Formula	Symmetry	Case	Theory	Remark	Result	observed
Y<sub>2</sub>ZnIn	Fm-3m, No. 225	(110) plane strained biaxially by +1.5%, remaining dimensions unchanged	TASK	-	electronic density of states near the Fermi level (within about 0.2 eV) 0.561 states/eV per atom; average v<sub>F</sub> 4.756 10⁵ m/s	-
Cs<sub>2</sub>NaHgF<sub>6</sub>	Fm-3m, No. 225	pressure: 4 GPa	PBEsol	-	volume per atom 17 Å³ per atom	-
Na<sub>2</sub>LaBiSe<sub>4</sub>	P2/m, No. 10	-	r2SCAN	-	enthalpy of formation -1.4 eV/atom	-
Cd<sub>3</sub>Hg<sub>3</sub>Se<sub>5</sub>Te	P3m1, No. 156	-	LDA	-	volume per atom 29 Å³ per atom	-
B2 cobalt monoaluminide	-	+1.2% [110]/[001] shear strain	HSE06	-	electronic density of states near the Fermi level (within about 0.2 eV) 0.199 states/eV per atom; average v<sub>F</sub> 3.568 10⁵ m/s; ΔE vs. the undeformed cell 0.852 meV atom⁻¹; shear stress τ 2.055 GPa	-
Sn<sub>2</sub>GeSTe<sub>2</sub>	P3m1, No. 156	pressure: 4 GPa	HSEsol	-	calculated VBM–CBM gap 0.3 eV	-
PdAgN<sub>2</sub>	R-3m, No. 166	-	HSE06	without LO-TO splitting	highest-frequency Γ mode without LO–TO splitting 671 cm⁻¹	-
ordered Ba<sub>0.5</sub>Ca<sub>0.5</sub>AuP	P-3m1, No. 164	-	PBEsol	-	volume per atom 22 Å³ per atom	-
ordered Lu<sub>2</sub>Se<sub>1.5</sub>S<sub>1.5</sub>	Pmc2<sub>1</sub>, No. 26	-	PBEsol	-	volume per atom 21 Å³ per atom	-
ZnIn<sub>4</sub>Sb<sub>4</sub>S	R3m, No. 160	-	r2SCAN	-	volume per atom 32 Å³ per atom	-
α-plumbous oxide	P4/nmm, No. 129	-	rev-vdW-DF2	-	volume per atom 20 Å³ per atom	volume 19.83 Å³/atom (295 K, diffraction)
Cs<sub>3</sub>HF<sub>2</sub>	P-3m1, No. 164	-	PBEsol	-	enthalpy of formation -1.8 eV/atom	-
PtCd5	P-6m2	-	PBEsol	-	electrical resistivity at 300 K 15 uOhm cm	-
Zr<sub>2</sub>RuZn	P4/mmm, No. 123	-	PET-MAD-S 1.6 (machine-learned potential)	-	bulk modulus 118 GPa	-
Sr<sub>2</sub>CuO<sub>4</sub>	I4/mmm, No. 139	-	PBEsol+DMFT	-	largest long-lived d-shell local moment in the paramagnetic state 0.043 Bohr magnetons; largest equal-time local magnetic moment of any d shell 0.921 Bohr magnetons; quasiparticle mass renormalisation 1.085	-
AuO	P4<sub>2</sub>/mmc, No. 131	-	vdW-DF	without LO-TO splitting	highest-frequency Γ mode without LO–TO splitting 395 cm⁻¹	-
tin monophosphide (SnP)	Cm, No. 8	-	r²SCAN+rVV10	-	calculated VBM–CBM gap 0.0 eV	-
AlB<sub>3</sub>N<sub>4</sub>	Pm, No. 6	uniaxial strain ε = -1% along [001]	HSE06+BSE	-	RI at 589 nm (incl. excitons) 2.340	-
TaNb2WP4	Pmm2	-	PBEsol	without LO-TO splitting	highest-frequency Γ mode without LO–TO splitting 414 cm⁻¹	-
LiGaSe2	P-4m2	-	BEEF-vdW	-	calculated VBM–CBM gap 1.2 eV	LiGaSe2 (Pna21): band gap 3.57 eV
CaTl<sub>2</sub>I<sub>4</sub>	C2/m, No. 12	uniaxial strain ε = -2.4% along [010]	PBEsol	without LO-TO splitting	highest-frequency Γ mode without LO–TO splitting 186 cm⁻¹	-
WMo<sub>6</sub>	R-3m, No. 166	-	r2SCAN	-	electrical resistivity at 300 K 6 uOhm cm	-
Ag4ZrTe3S	Cm	-	HSE06	-	mean radius of the first coordination shell around the zirconium site 2.415 Å	-
BiSb3S6	Pm	-	rVV10	-	bulk modulus 29 GPa	-